Calculated properties

When ordered Zn0.5Hg0.5Te [P3m1] is calculated with DFT (PBEsol), the elastic stiffness coefficient c44 is 14.73 GPa, the ν_VRH is 0.329, the polycrystalline P-wave velocity is 3.114 km s⁻¹, the isotropic aggregate VS is 1.571 km s⁻¹ and the θD from the mean sound velocity is 166.6 K.
We ran DFT (PBEsol) on manganese diboride [P6/mmm] ((0001) biaxial strain, ε = +1.5%) and found that its strain along the (0001) plane normal is -1.143 %.
When LiO3Cl [P21/m] is calculated with HSE06@PBE, the calculated energy band gap is 6.75 eV.
When ordered Ba0.5Ca0.5F2 [R-3m] is calculated with HSE06@PBE, the calculated min. direct gap is 8.816 eV.
We ran DFT (PBEsol) on InNi3 [Pmmm] and found that its volume per atom is 12.5 Å³ per atom.
When TiSiC2 [P3m1] is calculated with DFT (PBE), the volume per atom is 11.9 Å³ per atom.
When HfSn3O8 [Pmmm] (at a pressure of 4.5 GPa) is calculated with r2SCAN meta-GGA, the me* is 0.23 m₀.
When Mg2Zn3O5 [I-4m2] (at 12 GPa) is calculated with DFT (PBE), the relative change in volume ΔV/V0 is -7.872 %.
When Pb3WO5BrCl [Cmcm] ((010) biaxial strain, ε = -1%) is calculated with PBEsol0, the calculated min. direct gap is 4.385 eV.
We ran PW91 on InLiO [P4/mmm] (at 10 GPa) and found that its volume per atom is 12.3 Å³ per atom.
When Li2PtC2 [P-3m1] (-0.5% axial strain in the [11-20] direction) is calculated with r2SCAN meta-GGA, the ΔE vs. the undeformed cell is 0.110 meV per atom and the σ (uniaxial, tension positive) is -0.063 GPa.
We ran DFT (PBE) on ordered In0.5Al0.5Bi [R-3m] (-1.5% axial strain in the [0001] direction) and found that its N(E) within ~0.2 eV of EF is 0.622 states/eV per atom and its mean Fermi velocity ⟨vF⟩ is 8.153 10⁵ m/s.
We ran rSCAN on RbKCd2F6 [Fm-3m] and found that its calculated min. direct gap is 3.766 eV.
When Ba2HgH6 [I4/mmm] is calculated with DFT (PBEsol), the enthalpy of formation is -0.33 eV per atom.
When strontium aluminum tantalate [P4/mmm] is calculated with HSE06@PBE, the calculated energy band gap is 2.98 eV.
We ran DFT-LDA on ordered Sn1.25Ge0.75Pb [P3m1] and found that its N(E) within ~0.4 eV of EF is 0.258 states/eV per atom.
We ran DFT (PBE) on Ti5Al2C3 MAX phase ((0001) biaxial strain, ε = -3%) and found that its cell parameter a is 2.982 angstrom, its c is 49.29 angstrom, its theoretical density is 4.321 g cm⁻³, its average distance from each atom to its closest neighbor is 2.236 angstrom, its shortest Al–neighbor distance in the first coordination shell is 2.881 angstrom and its largest Al–ligand distance in the first coordination shell is 2.982 angstrom. Experimentally, unstrained Ti5Al2C3 (R-3m) has a = 3.064, c = 48.23 Å (powder, X-ray diffraction).
When Hf2NbN3 [P-3m1] (+4.5% uniaxial strain along [0001]) is calculated with DFT (PBEsol), the cell parameter a is 3.111 angstrom, the c is 8.037 angstrom, the theoretical density is 12.12 g cm⁻³, the average distance from each atom to its closest neighbor is 2.228 angstrom, the shortest Nb–neighbor distance in the first coordination shell is 2.249 angstrom and the largest Nb–ligand distance in the first coordination shell is 2.249 angstrom.
We ran DFT (PBE) on a sheet of HfS2 and found that its cell parameter a is 3.651 angstrom, its average distance from each atom to its closest neighbor is 2.556 angstrom, its height difference Δz between the highest and lowest atoms is 2.890 angstrom, its shortest Hf–neighbor distance in the first coordination shell is 2.556 angstrom and its largest Hf–ligand distance in the first coordination shell is 2.556 angstrom.
We ran LAK on Li3CuF6 [Pna21] and found that its calculated energy band gap is 2.17 eV.
We ran PBE+D3 on 6H-ZnS [P63mc] (started as P63mc (form 2)) and found that its relative energy E_rel vs. the P63mc (form 1) polymorph is -0.39 meV per atom.
We ran r2SCAN meta-GGA on iron orthogermanate [Fd-3m] and found that its net magnetization is 1.14 μ_B/atom.
When iron platinum [Pm-3m] is calculated with DFT (PBEsol) (remark: not the ground state), the volume per atom is 13.7 Å³ per atom. In experiments on FePt (P4/mmm), the volume is 13.70 Å³/atom (diffraction).
When aluminum hydride [R-3c] (-1% axial strain in the [0001] direction) is calculated with r2SCAN meta-GGA, the ΔE vs. the undeformed cell is 0.435 meV per atom and the σ (uniaxial, tension positive) is -1.153 GPa.